First-principles data

| formula | space group | case | theory | remark | result | experimental value |
|---|---|---|---|---|---|---|
| MgCuP | P4/nmm | - | r²SCAN | - | Debye temperature derived from elastic moduli 453.4 K | - |
| Ta4Nb | P-1 | - | r²SCAN | - | electronic density of states near the Fermi level (within about 0.4 eV) 1.298 states/eV per atom | - |
| TiSn2Se6 | C2/m | -1.2% axial strain in the [010] direction | rVV10 | - | lowest ω_opt(Γ) (< 0 if imaginary) -77.49 cm^-1 | - |
| Pb2Zn3S3Te2 | R3m | - | PBEsol | - | electronic density of states near the Fermi level (within about 0.2 eV) 0.158 states/eV per atom | - |
| Hf4CuZn | P4/mmm | - | r²SCAN | - | V/N 19.0 Å^3/atom | - |
| ZrIr2Li | P4/mmm | on the lattice of ZrIr2Zn | LDA | - | electronic density of states near the Fermi level (within about 0.2 eV) 0.560 states/eV per atom | - |
| Cd4Co | I4/m | under biaxial strain of +1.5% in the (001) plane | PBEsol | - | electronic density of states near the Fermi level (within about 0.2 eV) 0.484 states/eV per atom; E_strain 1.778 meV atom⁻¹; mean in-plane stress σ∥ (positive = tensile) 0.997 GPa | - |
| KBiO2 | C2/c | under biaxial strain of +2% in the (010) plane | r²SCAN | - | lattice constant a 8.012 Å; lattice parameter b 7.801 Å; c 6.086 Å; volumetric mass density 5.968 g/cm^3; average nearest-neighbor distance 2.257 Å; shortest Bi–neighbor distance in the first coordination shell 2.089 Å | KBiO2 (C2/c): a = 7.831, b = 7.909, c = 5.969 Å (single crystal, single-crystal diffraction, on the paper's own axes) |
| NaKAuAs | Ama2 | - | HSEsol+SOC | - | average electron effective mass 0.30 m₀ | - |
| InGa3Te2S2 | P3m1 | +1.12% shear strain between [1-100] and [11-20] | r2SCAN+D3(BJ) | without LO-TO splitting | highest-frequency Γ mode without LO–TO splitting 303 cm^-1 | - |
| Ag2CoSnS4 | I-42m | - | PBEsol+SOC | - | calculated energy band gap 0.00 eV | - |
| Y6SnGeC2 | Fm-3m | - | GAM | - | V/N 23.2 Å^3/atom | - |
| ordered W0.5Mo0.5S2 | P-6m2 | - | r2SCAN+D3(BJ) | - | lattice constant a 3.169 Å; c 12.36 Å; volumetric mass density 6.306 g/cm^3; average nearest-neighbor distance 2.403 Å; shortest S–neighbor distance in the first coordination shell 2.400 Å; distance from S to its farthest first-shell neighbor 2.405 Å | - |
| Y2LuInO | P4/mmm | under an applied pressure of 15 GPa | r²SCAN | - | electronic density of states near the Fermi level (within about 0.2 eV) 0.477 states/eV per atom | - |
| La2CuNiSb2 | P-6m2 | - | PBEsol | without LO-TO splitting | highest-frequency Γ mode without LO–TO splitting 222 cm^-1 | - |
| Mg4Au2In | R-3m | - | optB86b-vdW | doubtful: it includes the strain energy of another functional's geometry | formation energy from the elements -0.40 eV/atom | - |
| TaRuCo | P63/mmc | +1.5% uniaxial strain along [0001] | PBEsol | - | V/N 13.5 Å^3/atom | - |
| AcLaTl2Se2S2 | P2/m | - | HSE06 | - | average distance d_avg from Se to the 6 nearest atoms 3.186 Å; average distance d_avg from S to the 6 nearest atoms 3.197 Å | - |
| YHfNbO6 | P-31c | - | vdW-DF3-opt1 | - | polycrystalline shear modulus in the Voigt-Reuss-Hill approximation 75.05 GPa; aggregate Young's modulus Y (VRH) 194.6 GPa; c11 317.2 GPa; c12 152.0 GPa; c13 106.4 GPa | - |
| TiReS3Se | P3m1 | - | r2SCAN+D3(BJ)+SOC | - | magnetic moment per atom 0.12 μ_B/atom | - |
| La4Zr | R-3m | under an applied pressure of 2 GPa | HISS | - | calculated energy band gap 0.00 eV | - |
| TaTiNb4Si4 | P4/m | under biaxial strain of +0.5% in the (001) plane | rVV10 | - | electronic density of states near the Fermi level (within about 0.2 eV) 0.563 states/eV per atom | - |
| L21 NbRu2Al | - | under biaxial strain of +1.5% in the (001) plane | LDA | - | lowest ω_opt(Γ) (< 0 if imaginary) 195.0 cm^-1 | - |
| Hg2CdTe3 | Imm2 | - | HSE06 | - | calculated lowest direct bandgap 0.411 eV | - |
| Li | Im-3m | - | HSE06 | - | V/N 20.7 Å^3/atom | volume = 21.05 Å³/atom (20 K, diffraction) |
| Mg3BN3 | P4/mmm | starting symmetry: Pmmm | rSCAN | - | V/N 10.6 Å^3/atom | Mg3BN3 (P63/mmc): volume = 12.46 Å³/atom (diffraction) |
| TaPd | P4/nmm | under biaxial strain of +1.5% in the (001) plane | HSE06 | - | calculated energy band gap 0.00 eV | - |
| ordered Mg0.25Cd1.75C | P-43m | - | LDA | - | electronic density of states near the Fermi level (within about 0.4 eV) 0.115 states/eV per atom | - |
| Si3C | R3m | - | LDA | - | V/N 14.0 Å^3/atom | - |
| BaPO3 | Fm-3m | - | GW (G0W0 from r2SCAN) | - | calculated lowest direct bandgap 3.014 eV | - |
| Ga3AlAsBi3 | Pmm2 | - | PET-OMat-S (machine-learned potential) | - | polycrystalline shear modulus in the Voigt-Reuss-Hill approximation 22.97 GPa; aggregate Young's modulus Y (VRH) 57.74 GPa; polycrystalline Poisson's ratio ν (Hill average) 0.257; aggregate compressional wave velocity VP 3.336 km s⁻¹; aggregate shear-wave velocity VS 1.909 km s⁻¹; Debye temperature derived from elastic moduli 201.2 K | - |
| VRuCoSi3 | R3m | under biaxial strain of -2% in the (0001) plane | PBEsol | without LO-TO splitting | highest-frequency Γ mode without LO–TO splitting 383 cm^-1 | - |